Computed values

With HSE06, we obtain for Ni₂Ti₄O [Fd3̄m, no. 227] a DOS within ~0.4 eV of E_F of 0.395 states/eV per atom, a degree of spin polarisation around E_F of 25.74 % and a maximum local spin moment of 0.560 μ_B. Calculations on the (311) face of L12 Fe₃Ge (4.3 Å thick film) with HSE06 (remark: doubtful: it includes the strain energy of another functional's geometry) yield an E_surf of 1.68 J m⁻². Calculations on ZnRh₂Ge [P4/mmm, no. 123] with SevenNet-l3i5 (machine-learned potential) (remark: without LO-TO splitting) yield an ω_max(Γ) of 233 1/cm. With PBEsol, we obtain for a (110)-oriented slab of RuW₄Ta₅ (approx. thickness 9 Å, Cu instead of the outermost Ru) an average nearest-neighbor distance of 2.685 angstrom, a thickness t measured between outermost atomic centres of 6.740 angstrom and a nearest-neighbor distance between a substituted site and the rest of the film of 2.640 angstrom. With HSEsol+SOC, we obtain for the (100) face of InBaP [P4/nmm, no. 129] (11.3 Å thick film) a DOS within ~0.2 eV of E_F of 0.216 states/eV per atom. With r2SCAN, we obtain for GaAlGe₂O₇ [Cc, no. 9] a mixing enthalpy with respect to C2/c Al₂Ge₂O₇ and C2/c Ga₂Ge₂O₇ of 1.336 meV atom⁻¹. With r2SCAN, we obtain for In₂Ag₄Au₃ [C2/m, no. 12] a volume per atom of 18.3 Å³/atom. Calculations on a neutral Ge vacancy in a sheet of GeS (32-atom cell, Ge-rich) with HSE06 (remark: doubtful: it includes the strain energy of another functional's geometry) yield a formation energy of 2.65 eV. With DD-RSH-CAM, we obtain for TiHf₂GeO₈ [Cmmm, no. 65] a theoretical width of the largest electronic gap close to E_F of 4.440 eV and a theoretical energy gap between occupied and unoccupied states of 4.440 eV. Calculations on Zn₃Mg₄O₇ [Imm2, no. 44] with MACE-MPA-0+D3(BJ) (machine-learned potential) yield a bulk modulus K of 170 GPa. With SevenNet-l3i5 (machine-learned potential), we obtain for GaAg₂PdF₆ [P1̄, no. 2] a lowest optical phonon frequency at Γ (imaginary shown as negative) of 49.76 1/cm. With MS-PBEl, we obtain for a neutral Sb vacancy (next to 3 Sc and 3 Y) in Y5Sc3Sb8 [R-3m] (32-atom cell, from the pure elements) (remark: doubtful: it includes the strain energy of another functional's geometry) a formation energy of 2.99 eV. Calculations on a neutral Ge vacancy (site 2 of 3) in IrGe2 [C2/m] (36-atom cell) with SCAN+rVV10 (remark: doubtful) yield a DOS within ~0.4 eV of E_F of 0.371 states/eV per atom. Calculations on a neutral Zr vacancy in K2Ag2ZrS4 [C2] (36-atom cell) with PBEsol (remark: doubtful: the moment doesn't fit the electron count, so bands are partly filled on this k-mesh) yield a cell spin magnetic moment of 2.995 μ_B and a maximum local spin moment of 0.381 μ_B. With r2SCAN+D3(BJ), we obtain for TaMo2WS8 [Imm2] a formation energy from the elements of -1.08 eV atom⁻¹. With PET-MAD-S 1.6+D3(BJ) (machine-learned potential), we obtain for Cd₂Ag₃CuGe₂Te₈ [C2, no. 5] a transverse acoustic velocity v_T in polycrystalline form of 1.535 km/s and a θ_D from elastic constants of 164.2 K. Calculations on a (110)-oriented slab of InPt₂Sc (slab thickness of about 7 Å) with HSE06 yield a DOS within ~0.2 eV of E_F of 0.282 states/eV per atom. Calculations on a Ge atom occupying a P lattice site (next to 4 Al) in Al₃In₃P₂As₄ [P3m1, no. 156] (site fraction 1/6) with PBEsol (remark: doubtful: the moment doesn't fit the electron count, so bands are partly filled on this k-mesh) yield a cell spin magnetic moment of 0.512 μ_B and a maximum local spin moment of 0.056 μ_B. With r2SCAN, we obtain for L12 Rh₃Ta [Pm3̄m, no. 221] an a-axis lattice constant of 3.870 angstrom. As measured, it has a = 3.86 Å. Calculations on CdBr₂ [P6₃mc, no. 186] with evGW0@PBEsol yield a theoretical minimum direct band gap of 4.630 eV. When CdBr2 (R-3m) is measured, the optical gap is 4.96 eV (lowest exciton absorption band). Calculations on a neutral N vacancy (next to 2 Co) in NiCoCa₂N₂ [Pmmm, no. 47] (simulation box of 24 atoms) with PBEsol yield a degree of spin polarisation around E_F of -29.05 %, a cell spin magnetic moment of 3.011 μ_B and a maximum local spin moment of 1.207 μ_B. Calculations on InGeBr3 [R-3] with PBEsol (remark: doubtful) yield an electron effective mass of 0.48 m_0. Calculations on Cu₂NiRh [R3̄m, no. 166] with PET-OMat-S (machine-learned potential) yield a lowest optical phonon frequency at Γ (imaginary shown as negative) of 78.34 1/cm. With r2SCAN, we obtain for a neutral Pd vacancy in Ga₃PdSr₃ [P1̄, no. 2] (28-atom supercell, referenced to the pure elements) a formation energy of 2.06 eV.